Compound	Space group	Case	Functional	Mean atomic volume [Å3/atom]	measured
ZrC	P6_3mc, No. 186	-	LDA	14.4	ZrC (Fm-3m): volume 12.98 Å³/atom (298 K, diffraction)
ilmenite-type MnTiO3	-	-	PET-OMat-S (machine-learned potential)	11.3	volume 10.89 Å³/atom (diffraction)
SrCaTi2O6	I-42m, No. 121	at p = 12 GPa	PBEsol	10.8	-
NiCoB2	P2_1/m, No. 11	-	PBE	7.9	-
SbBr4	Cmmm, No. 65	-	PBE+D3(BJ)	32.1	-
AgPb4Se4S4	R3m, No. 160	-	RPBE	31.5	-
NaPd3	I4/mmm	+1% biaxial strain in the (001) plane	PET-OMat-S (machine-learned potential)	16.3	-
LiCoGe2O6	C2/c, No. 15	-	PBE+U	11.5	-